Calculated properties

When Ca3NF3 in P2_1/m, monoclinic is calculated with r²SCAN (remark: doubtful), the orientationally averaged effective hole mass (harmonic average) is 1.859 m_e. We ran HSE06 on SiC2O4 in C2/c, monoclinic and found that its theoretical energy band gap is 2.8 eV. We ran r²SCAN on CdHgC4N4S4 in I-4, tetragonal (remark: without LO-TO splitting) and found that its top zone-centre optical mode is 2202 cm^-1. As measured, CdHgC4N4S4 (I-4) has a highest zone-centre phonon of 2120 cm⁻¹ (FTIR absorption). We ran GGA-PBEsol on Al2GaInP4 in P-42m, tetragonal and found that its atomic volume is 21 Å³ per atom.